- orthorhombic FeB2 (space group Pmmn, orthorhombic): HSE06 hybrid DFT average volume per atom 7.4 Å3/atom; vs expt.: FeB2 (P6/mmm): volume = 8.12 Å³/atom (diffraction)
- tetragonal Be2Cd2STe3 (space group P-4m2, tetragonal), on the lattice of Be2Zn2STe3: r2SCAN meta-GGA direction-averaged optical dielectric constant 7.257, polarization-averaged long-wavelength refractive index 2.694
- trigonal BaLaZn2Ga2 (space group P-3m1, trigonal): vdW-DF average volume per atom 27.5 Å3/atom
- tetragonal Hf3BC3 (space group P4/mmm, tetragonal): r2SCAN meta-GGA formation energy -0.91 eV/atom